* Heusler Co2FeGa: r²SCAN atomic volume 11.4 Å^3/atom [lab value: volume 11.80 Å³/atom (diffraction)]
* ZnTe2 in Pa-3: r2SCAN+rVV10 atomic volume 26.6 Å^3/atom